Calculated properties

Formula; Symmetry; Case; Theory; Electron band mass [m0]; experimental value
rhombohedral scandium indium nitride (ScInN2); R-3m, #166; -; DFT-PBE; 0.42; -
AlN; F-43m; -; DFT-PBEsol; 0.37; -
half-Heusler ZrNiSn; F-43m; -; DFT-PBEsol; 0.52; ZrNiSn (F-43m): electron mass 2.9 mₑ (a density-of-states mass, with all three valleys, at 17 K, by angle-resolved photoemission, on a single crystal doped with antimony)
tetragonal Mg3STe2; I-4m2, #119; -; GLLB-SC; 0.29; -
3R-silver indium oxide; -; -; PBE+D3; 0.31; -
cadmium telluride; -; (110) plane strained biaxially by -1.5%, remaining dimensions unchanged; AM05+SOC; 0.05; unstrained CdTe (zincblende, F-43m): electron mass 0.096 m_e (298 K)
T2-MgAl2C2; -; pressure: 2 GPa; DFT-r2SCAN; 0.35; -
KH; Fm-3m; -; DFT-PBEsol; 0.50; -